Simulation summary

## TaTi$_4$C$_5$ (R-3m)
GGA-PBE results
calculated band gap: 0.00 eV

## TaScBa$_2$O$_6$ (Amm2), +1% [010] uniaxial strain
GGA-PBEsol results
average electron effective mass: 0.80 m₀

## AlCuTa (Cmmm)
WC results
density of states within about 0.2 eV of the Fermi energy: 0.422 states/eV per atom

## ordered PbSe$_{0.5}$Te$_{0.5}$ (R-3m)
AM05 results
calculated E$_g$^dir: 0.625 eV
expt.: PbSe0.5Te0.5 (alloy, Fm-3m): band gap 0.3 eV (300 K, optical gap)

## Sn$_2$PbAu$_2$Mg (R3m)
GGA-PBEsol results
enthalpy of formation: -0.27 eV/atom

## SnZrO3 (Pm-3m)
GGA-PBEsol results
volume per atom: 14.1 Å3/atom

## A15 AuTa$_3$, under biaxial strain of +3% in the (110) plane
GGA-PBEsol results
density ρ: 17.20 g/cm³
average nearest-neighbor distance: 2.675 angstrom
minimum first-shell distance around Au: 2.871 angstrom
d$_{max}$ from Au to its first coordination shell: 2.962 angstrom
strain perpendicular to the (110) plane: -2.923 %

## NiO$_2$ (nickel dioxide) (Fd-3m)
GGA-PBE results
calculated E$_g$^dir: 1.212 eV